| Crystal | Space group | Functional | Volume [Å³ per atom] | lab value |
|---|---|---|---|---|
| TlSrTaO4 | P4/nmm | HSE06 hybrid DFT | 16.0 | - |
| AlSb | I-43d | r2SCAN+rVV10 | 28.2 | AlSb (F-43m): volume 28.86 Å³/atom (diffraction) |